DFT results

1. As2 Os3 in P-3m1, +4.5% shear deformation between [0001] and [11-20]: HSE06 computed bandgap energy 0.00 eV
2. Cs1 La1 O2 in R3m: HSE06 computed bandgap energy 4.39 eV
3. SrBa in Pm-3m: TM computed bandgap energy 0.00 eV
4. LaYSbN2 in I4mm: vdW-DF2 computed bandgap energy 0.00 eV
5. Au2 Se4 Si1 Zn1 in I-4: LC-ωPBE computed bandgap energy 5.63 eV
6. Be1 Cd1 O2 in I-42d, under 4.5 GPa: GLLB-SC computed bandgap energy 3.12 eV
7. Ga1 In2 Na3 O6 in P-31m, +1% uniaxial deformation along [0001]: optB88-vdW computed bandgap energy 2.19 eV
8. ordered Ga0.75Al0.25As in Pm: HSE06 computed bandgap energy 1.52 eV [observed: Ga0.75Al0.25As (alloy, F-43m): band gap 1.81 eV (film, 300 K, direct, reflectivity)]
9. Ca1 Ga1 Nb1 Os1 in F-43m: CAM-B3LYP computed bandgap energy 3.69 eV
10. Al2 As3 Ga1 in P3m1, under biaxial strain of +0.8% in the (11-20) plane: LDA computed bandgap energy 0.98 eV
11. In4 Rb1 in I4/mmm: optB88-vdW computed bandgap energy 0.00 eV
12. ilmenite-type MnNiO3, under biaxial strain of -3% in the (0001) plane: r2SCAN computed bandgap energy 1.81 eV [observed: MnNiO3 (rhombohedral, R-3): band gap 2.2 eV (nanostructure, UV-visible absorption)]
13. β-Cu2HgI4 in I-42m: HSE06 computed bandgap energy 1.95 eV [observed: Cu2HgI4 (I-42m): band gap 1.96 eV (film, optical measurement)]
14. SnSi3 in Cm: HSE06 computed bandgap energy 0.84 eV
15. In2 Pd1 Pt1 in Immm: PBEsol computed bandgap energy 0.00 eV
16. C1 Nb1 Sn1 Ti1 in P-3m1, fixed TiNbGaC cell: HSE06 computed bandgap energy 0.00 eV